DFT results

| crystal | symmetry | system | method | remark | calculated band gap [eV] | observed |
|---|---|---|---|---|---|---|
| Cs2CaClI3 | No. 71 | - | hybrid DFT (HSE06) | - | 5.09 | - |
| Fe2AsPSe2 | No. 4 | - | hybrid DFT (HSE06) | - | 1.22 | - |
| Ca4Bi2AsPO12 | No. 8 | - | r2SCANh | - | 4.55 | - |
| Al6NP3As2 | No. 6 | - | DFT (r2SCAN) | - | 0.51 | - |
| chalcopyrite AgAlSe2 | I-42d | - | DFT (r2SCAN) | - | 1.78 | band gap = 2.55 eV |
| InSbS3 | No. 12 | nanosheet, thickness of 2 layers | HISS | - | 2.07 | - |
| HfLiAu3Hg | Cm | - | hybrid DFT (HSE06) | - | 0.00 | - |
| ordered TiTa0.5Nb1.5 | No. 2 | (010) surface plane, d_slab = 16.0 Å | hybrid DFT (HSE06) | - | 0.00 | - |
| ZrTa2WC4 | R3m | - | HSE03 | - | 0.00 | - |
| SnTeS4 | No. 12 | nanosheet, thickness of 3 layers | HSE12 | - | 1.50 | - |
| PtNiS4 | P-1 | - | HSE06+D3(BJ) | - | 0.00 | - |
| CrRu2 | No. 62 | (010) surface plane, d_slab = 4.0 Å | PBEsol+DMFT | - | 0.00 | - |
| MnCo3 | I4/mmm | (100) surface, 6.9 Å film | HSEsol | - | 0.00 | - |
| NaAlSn2O6 | No. 146 | - | DSH | - | 4.75 | - |
| La3AuS6 | No. 2 | (110) surface plane, d_slab = 10.7 Å | HISS+SOC | - | 2.00 | - |
| ordered Ga0.5Al0.5Sb | No. 122 | - | DFT (r2SCAN) | - | 1.11 | - |
| HgSnSe | P3m1 | (11-20) surface, 6.2 Å film | hybrid DFT (HSE06) | - | 1.78 | - |
| Ca2Ti3O8 | C2/m | - | HISS | - | 5.24 | - |
| Sc4ZrNi5 | P4/mmm | (110) surface, 8.8 Å film | DFT (r2SCAN) | - | 0.00 | - |
| BaAl2Ge2 | No. 69 | - | hybrid DFT (HSE06) | - | 0.00 | - |
| InGaS2 | P21/m | (010) surface, 9.2 Å film | GW (G₀W₀@PBEsol) | - | 2.63 | - |
| Co5Pd | No. 164 | (10-10) surface plane, d_slab = 4.4 Å | PBEsol+DMFT | - | 0.00 | - |
| InGeI3 | No. 63 | (110) surface plane, d_slab = 4.1 Å | hybrid DFT (HSE06) | doubtful: the cell's symmetry or starting geometry may have kept it from a lower structure | 1.77 | - |
| Sc5Cu4Al | No. 123 | (110) surface plane, d_slab = 9.1 Å | hybrid DFT (HSE06) | - | 0.00 | - |
| ZrB12 (zirconium dodecaboride) | No. 225 | (001) surface plane, d_slab = 3.7 Å | DFT (LDA) | - | 0.00 | bulk ZrB12 (Fm-3m): band gap = 0 eV (a metal, no gap) |
| YGa3Al2N6 | P2 | - | DFT-PBEsol | doubtful: it relaxed to a cell whose proportions differ from the given one's by over 8% | 2.04 | - |
| Ta2Te3 | No. 12 | nanosheet, 1L nanosheet | r2SCAN+D3(BJ)-ATM | - | 0.00 | - |
| ordered CrW0.5Mo0.5N2 | No. 187 | (11-20) surface plane, d_slab = 5.6 Å | hybrid DFT (HSE06) | - | 0.00 | - |
| FeZn2 | No. 141 | (001) surface plane, d_slab = 16.3 Å | hybrid DFT (HSE06) | - | 0.00 | - |
| SrZn2Sn2 | No. 11 | (100) surface plane, d_slab = 9.4 Å | HSEsol | - | 0.00 | - |
| CaHfIr | No. 129 | (100) surface plane, d_slab = 6.7 Å | hybrid DFT (HSE06) | - | 0.00 | - |
| BaRuCoO5 | No. 15 | (010) surface plane, d_slab = 9.3 Å | DFT (r2SCAN) | doubtful | 0.00 | - |